Calculated properties

Compound; System; Theory; Remark; Highest optical phonon frequency at Γ [1/cm]; expt.
C11b MoSi2; at 6 GPa; PET-OMAD-S (machine-learned potential); without LO-TO splitting; 428; MoSi2 (I4/mmm) at ambient pressure: highest zone-centre phonon = 440 cm⁻¹ (Raman scattering)